Simulation summary

crystal  space group  case  method  remark  result  measured
RbAuSe  Cmcm  -  GW (G0W0@PBE)  -  calculated Eg^dir 3.098 eV  -
LaNi3PtAl6  No. 38  in the LaNi3PtGa6 lattice  HSE  -  calculated Eg 0.00 eV  -
Cu6TaVTe8  No. 115  under biaxial strain of +1% in the (110) plane  HSE  -  electron band mass 1.61 m_0  -
HfTe  No. 129  ε_biax = +3.6% in the (001) plane, all other strains zero  LDA (VWN)  -  electronic density of states near the Fermi level (within about 0.2 eV) 0.689 states/eV per atom  -
CaAg2Si2  No. 139  under biaxial strain of -2.4% in the (100) plane  SevenNet-0 (machine-learned potential)  -  energy relative to the unstrained structure 8.450 meV/atom; average in-plane stress (σxx + σyy)/2 (tensile > 0) -2.984 GPa  -
MgZrAg  No. 129  -  PET-OMat-S (machine-learned potential)  -  bulk modulus 65 GPa  -
SbAs  Pmma  Pmma order with 67% unlike pairs  LDA  doubtful: it includes the strain energy of another functional's geometry  energy relative to the Imm2 ordering 51.62 meV/atom  -
CsCrSO6  No. 149  -  PET-OMat-S (machine-learned potential)  -  lowest zone-center optical phonon frequency (negative if imaginary) 53.93 cm⁻¹  -
W7Co6  No. 166  under biaxial strain of -1.2% in the (10-10) plane  PET-OMAD-S (machine-learned potential)  -  atomic volume 12.7 Å³/atom  -
MnV2O2F8  No. 12  at 1 GPa  rev-vdW-DF2  -  net magnetization 0.38 Bohr magnetons per atom  -
La4Ti3O12  No. 148  -  HSE  -  calculated Eg 4.63 eV  band gap 3.95 eV (powder, diffuse reflectance onset)
Sr2AuAsO6  No. 12  under biaxial strain of -1.5% in the (010) plane  GGA-PBEsol  doubtful  electron band mass 3.35 m_0  -
CsCl-type TiAu  -  -  GGA-PBEsol  -  mean magnitude of the group velocity on the Fermi surface 2.729 10⁵ m/s; DOS spin polarization near EF 27.41 %; maximum local spin moment 0.609 μB  TiAu (orthorhombic Pmma): ordered moment 0.15 μB (for Ti, neutron diffraction)
Sc5BiTe4  No. 71  -  BLYP  -  E_f -1.01 eV per atom  -
Zr3W2  No. 139  -  r²SCAN+SOC  -  electronic density of states near the Fermi level (within about 0.2 eV) 1.427 states/eV per atom  -
K2LiTiCl6  P-3m1  -  PBEsol0  -  calculated Eg 3.20 eV  -